Calculated properties

[r²SCAN] tetragonal silver tetraiodomercurate(II) (P-42m), Au_Hg, 1 in 4: calculated widest gap near the Fermi level = 1.236 eV, calculated gap between filled and empty levels = 0.000 eV [observed: Ag2HgI4 (I-4): band gap 2.45 eV (nanostructure, diffuse reflectance)]
[HSE06] Cd3ZnSe2Te2 (R3m): calculated widest gap near the Fermi level = 1.099 eV, calculated gap between filled and empty levels = 1.099 eV
[HLE16] Al4CO4 (Cmc21), As substituting for C, 1 in 6: calculated widest gap near the Fermi level = 4.861 eV, calculated gap between filled and empty levels = 0.000 eV
[SCAN0] orthorhombic copper(II) metasilicate (Pmma) (remark: not the ground state; doubtful): calculated widest gap near the Fermi level = 5.671 eV [observed: CuSiO3 (dehydrated dioptase, R-3): band gap 3.52 eV (powder, 300 K, UV-VIS reflectance)]
[sX-LDA] triclinic SSe3TeZn5 (P1), neutral Te_Zn (next to 2 S, 1 Se and 1 Te), 30-atom cell: calculated widest gap near the Fermi level = 0.960 eV, calculated gap between filled and empty levels = 0.960 eV
[DD-r2SCANH] orthorhombic BiClO3Se (P2_12_12_1), neutral F_i, 24-atom cell: calculated widest gap near the Fermi level = 3.684 eV, net spin moment of the cell = 1 μB, largest spin moment on one atom = 0.253 μB
[HSE06] monoclinic MgPbSn2Te4 (magnesium lead tin telluride) (P2/m), neutral V_Te (next to 1 Mg, 2 Pb and 3 Sn), 32-atom cell: calculated widest gap near the Fermi level = 0.245 eV, calculated gap between filled and empty levels = 0.245 eV
[HSE06] trigonal As8Ga9N (P31m), neutral As_i, 36-atom cell: calculated widest gap near the Fermi level = 0.691 eV, calculated gap between filled and empty levels = 0.691 eV, net spin moment of the cell = 1 μB, largest spin moment on one atom = 0.332 μB
[HSE06] rhombohedral NbRb3Se3Te (R3m), neutral Nb_Te, 32-atom cell: calculated widest gap near the Fermi level = 1.460 eV, calculated gap between filled and empty levels = 1.460 eV, net spin moment of the cell = 5 μB, largest spin moment on one atom = 2.771 μB
[HSE06] trigonal ordered CdSe0.375Te0.625 (P3m1), I_Te (site 1 of 5), 6.67% I: calculated widest gap near the Fermi level = 0.860 eV, calculated gap between filled and empty levels = 0.000 eV
[HSE06] monoclinic ScInGaN3 (scandium indium gallium nitride) (C2), neutral In_Ga (site 2 of 2), 36-atom cell: calculated widest gap near the Fermi level = 3.056 eV, calculated gap between filled and empty levels = 3.056 eV
[HSE06] monoclinic AgCrTiS4 (silver chromium titanium sulfide) (P2/m), neutral Cr_i, 28-atom cell (remark: doubtful): calculated widest gap near the Fermi level = 0.599 eV